Formula & Symmetry & System & Functional & Calculated band gap [eV] & observed \\
\hline
cubic PtZnSi & F-43m, cubic & - & r2SCAN & 0.00 & - \\
Ga(NH3)F3 & Aem2 & - & HSE06+D3 & 7.66 & - \\
ScTiGe & P4/nmm & - & PBEsol & 0.00 & - \\
orthorhombic Li2TiS3 & Fddd, orthorhombic & - & r2SCAN+rVV10 & 0.97 & - \\
trigonal CeCdN2 & P3m1, trigonal & - & r2SCAN & 1.62 & - \\
tetragonal CsPt4Ge4 & I4/m, tetragonal & - & r2SCAN & 0.00 & - \\
monoclinic Cd2Sb3I & C2/c, monoclinic & - & HSE06 & 1.42 & - \\
hexagonal magnesium selenide & P63/mmc, hexagonal & - & DD-RSH-CAM with spin-orbit coupling & 3.61 & MgSe (zincblende, F-43m): band gap = 4.0 eV \\
orthorhombic CaMg2Rh & Cmcm, orthorhombic & - & r2SCAN & 0.00 & - \\
monoclinic La3YI2O12Cl2 & P2, monoclinic & - & r2SCAN & 3.26 & - \\
tetragonal CdGaSbS4 & I-4, tetragonal & - & DD-RSH-CAM with spin-orbit coupling & 1.62 & - \\
SrHg3Bi & P1 & no spin & r2SCAN & 0.00 & - \\
Cu2GaBSe4 & I-4 & - & r2SCAN & 1.29 & - \\
monoclinic RbAu(IO3)4 & C2, monoclinic & - & DD-r2SCANH with spin-orbit coupling & 4.72 & band gap = 2.5 eV \\
orthorhombic Cs2CaSiO4 & Pmn21, orthorhombic & - & r2SCAN & 4.32 & - \\
rhombohedral lithium hexafluoroarsenate & R-3, rhombohedral & start: HSE06 & GW (G0W0@HSE06) & 12.02 & - \\
Sr3CaSi2S8 & P1 & - & DD-r2SCANH with spin-orbit coupling & 4.85 & - \\
orthorhombic TlAgTa2O6 & Imm2, orthorhombic & - & r2SCAN & 1.52 & - \\
monoclinic AgAuS & C2/m, monoclinic & - & r2SCAN & 1.18 & - \\
GaSCl & Pnma & - & HSE06 & 4.20 & - \\
orthorhombic KSiBO4 & Pna21, orthorhombic & - & HSE06 & 6.96 & - \\
Ca4SiO6 & R-3c & - & r2SCAN & 4.72 & - \\
PbBrCl3 & P21/m & - & DD-RSH-CAM with spin-orbit coupling & 3.85 & - \\
cubic K2Sn2O3 & - & - & G0W0 with spin-orbit coupling & 2.37 & - \\
CdI2 & Pmma & - & HSE06 & 2.53 & CdI2 (phase not stated): band gap = 3.48 eV \\
tetragonal dihafnium silicide & I4/mcm, tetragonal & - & PBEsol & 0.00 & - \\
rhombohedral RbNa3Mg4F12 & R32, rhombohedral & - & r2SCAN & 7.59 & - \\
RbPd2Se3 & R-3m & - & HSE06 & 1.29 & - \\
cubic ZrOsSb & F-43m, cubic & - & r2SCAN & 0.00 & - \\
BAsO3 & Cc & - & r2SCAN & 5.14 & - \\
Ag4IBr4Cl & Cm & - & r2SCAN & 0.87 & - \\
Th2RuN3 & Immm & - & r2SCAN & 0.00 & - \\